| crystal | symmetry | case | functional | remark | highest zone-center phonon frequency [cm-1] | observed |
|---|---|---|---|---|---|---|
| YZrZn4 | F-43m | - | r²SCAN | without LO-TO splitting | 233 | - |
| HfSn3Zr4P2 | Fmmm | - | GGA-PBEsol | without LO-TO splitting | 510 | - |
| NaH | P6_3/mmc | - | GGA-PBEsol | without LO-TO splitting | 962 | NaH (Fm-3m): highest zone-centre phonon 500.3 cm⁻¹ (powder, zone-centre TO phonon) |
| Pb2CaMoO6 | C2/m | on the lattice of Ba2CaMoO6 | SevenNet-0+D3(BJ) (machine-learned potential) | without LO-TO splitting | 688 | - |
| Lu3CuO6 | P-1 | +3% uniaxial strain along [100], other dimensions held | r²SCAN | without LO-TO splitting | 631 | - |
| Ca3PIBr2 | P4/mmm | - | r²SCAN | without LO-TO splitting | 237 | - |
| CsCl2 | C2/m | - | PET-OMAD-S (machine-learned potential) | without LO-TO splitting | 350 | - |
| ZrIrSi | Pnma | - | PET-OMAD-S (machine-learned potential) | without LO-TO splitting | 392 | - |